RbNa2BO3 (Pmmn), gap: G0W0, wavelength: 589, thickness: 500; r2SCAN with independent particles and G0W0's gap, at long wavelengths; long-wavelength refractive index (IPA): 1.52; static birefringence Δn (IPA): 0.032
ordered Mg0.5Zn0.5SiP2 (Pc), gap: HSE06, wavelength: 589, thickness: 500; r2SCAN with independent particles and HSE06's gap, at long wavelengths; long-wavelength refractive index (IPA): 2.88; static birefringence Δn (IPA): 0.038
Ca2HgTeO6 (P-1), gap: HSE06, wavelength: 589, thickness: 500; r2SCAN with independent particles and HSE06's gap, at long wavelengths; long-wavelength refractive index (IPA): 1.99; static birefringence Δn (IPA): 0.113
ordered RbAcSe0.5S1.5 (Pm), gap: G0W0, wavelength: 589, thickness: 500; r2SCAN+rVV10 with independent particles and G0W0's gap, at long wavelengths; long-wavelength refractive index (IPA): 2.01; static birefringence Δn (IPA): 0.077
CsCdBr3 (Imma), gap: HSE06, wavelength: 589, thickness: 500; r2SCAN+rVV10 with independent particles and HSE06's gap, at long wavelengths; long-wavelength refractive index (IPA): 1.94; static birefringence Δn (IPA): 0.001; vs measured: CsCdBr3 (P63/mmc): refractive index = 1.76 (at 1000 nm, quoted in a review table)
RbTlSbF5 (Cm), gap: HSE06, wavelength: 589, thickness: 500; r2SCAN+rVV10 with independent particles and HSE06's gap, at long wavelengths; long-wavelength refractive index (IPA): 1.73; static birefringence Δn (IPA): 0.048
vacancy-ordered double perovskite Cs2HfBr6, gap: HSE06, wavelength: 589, thickness: 500; r2SCAN+rVV10 with independent particles and HSE06's gap, at long wavelengths; long-wavelength refractive index (IPA): 1.88; static birefringence Δn (IPA): 0.000
FeV2SbO8 (Cmmm), gap: own, wavelength: 589, thickness: 500; r2SCAN+U with independent particles and r2SCAN+U's gap, at long wavelengths; long-wavelength refractive index (IPA): 2.59; static birefringence Δn (IPA): 0.191
Y(BH4)Br2 (I222), gap: G0W0, wavelength: 589, thickness: 500; r2SCAN+rVV10 with independent particles and G0W0's gap, at long wavelengths; long-wavelength refractive index (IPA): 1.76; static birefringence Δn (IPA): 0.075
AgMnF3 (Cmcm), gap: HSE06, wavelength: 589, thickness: 500; r2SCAN+U with independent particles and HSE06's gap, at long wavelengths; long-wavelength refractive index (IPA): 1.66; static birefringence Δn (IPA): 0.034
Tl2AgAsS4 (I-42m), gap: HSE06, wavelength: 589, thickness: 500; r2SCAN+rVV10 with independent particles and HSE06's gap, at long wavelengths; long-wavelength refractive index (IPA): 2.77; static birefringence Δn (IPA): 0.163
ZrS3 (P21/m), gap: own, wavelength: 589, thickness: 500; r2SCAN with independent particles and r2SCAN's gap, at long wavelengths; long-wavelength refractive index (IPA): 2.77; static birefringence Δn (IPA): 0.263